DFT results

CsMnBi in P4/nmm, No. 129, at the lattice parameters of RbMnBi by HSE06 -> calculated minimum direct band gap 1.320 eV, largest local spin magnetic moment μ_spin 4.407 μ_B; vs lab value: unstrained CsMnBi (P4/nmm): ordered moment = 4.33 μB (powder, for Mn, 8.5 K, neutron diffraction)
MgGe₂PbO₅ in P3m1, No. 156, pressurized to 0.5 GPa by rVV10 (remark: doubtful: the gap is so narrow that the bands may be crossed or inverted) -> calculated minimum direct band gap 0.161 eV
In₂GaN₃ in I4/mmm, No. 139, at the lattice parameters of Sc₂GaN₃ by WC -> calculated minimum direct band gap 1.776 eV
Ge2SeS, sheet by HSEsol -> calculated minimum direct band gap 1.517 eV